Calculated properties

Formula; Space group; Case; Method; Result; expt.
YTh3As4; Pm-3m; -; r²SCAN; "density 8.44 g/cm³; energy above competing phases 7 meV/atom; cohesive energy 5.83 eV/atom; states at Fermi level 0.49 per eV per atom"; -
La2Pt; P4/mmm; -; r²SCAN; energy of formation -0.8 eV/atom; -
PbY4N3; P63/mmc; -; r²SCAN; net moment 0.0 μB/atom; -
Y3ZnIn2; #164; -; r²SCAN; volume 25 Å³/atom; -
Hf2CoCuGe2; #156; -; r²SCAN; energy of formation -0.6 eV/atom; -
orthorhombic LaVO3; -; -; r²SCAN+U; "density 6.51 g/cm³; energy above competing phases -61 meV/atom"; -
SrYScTe4; #62; -; r²SCAN+rVV10; "shear modulus 24 GPa; Young's modulus 61 GPa"; -
MgCd2Te3; #9; -; derived from G0W0 from HSE06; widening of HSE06's gap by G0W0 0.51 eV; -
FeCo5Ga2; #139; -; PBEsol+DMFT at 600 K with a fixed double counting, paramagnetic; "paramagnet's gap by DMFT 0.0 eV; largest instantaneous local moment along one axis by DMFT 2.75 μB; paramagnet's largest lasting local moment along one axis by DMFT 2.52 μB"; -
AgIn2Te3I; #1; -; r²SCAN+rVV10; net moment 0.0 μB/atom; -
chalcopyrite TlCuS2; -; -; r²SCAN; bulk modulus 64 GPa; -
LiBeSb; P63mc; (10-10) surface; r²SCAN; surface energy 0.7 J/m2; -
L12 TaCo3; -; reaction: uptake_S; the RPA on a reaction (on r²SCAN's orbitals); energy given off on taking up solid S by the RPA 1.68 eV per S atom; -
GaAsO4; #20; -; r²SCAN; "shear modulus 21 GPa; Young's modulus 46 GPa"; -
V3C; #20; -; r²SCAN; "density 5.88 g/cm³; cohesive energy 5.76 eV/atom; states at Fermi level 0.437 per eV per atom"; -
4H-BaMnO3; -; -; r²SCAN+U; volume 13 Å³/atom; BaMnO3 (R-3m): volume = 12.93 Å³/atom (diffraction)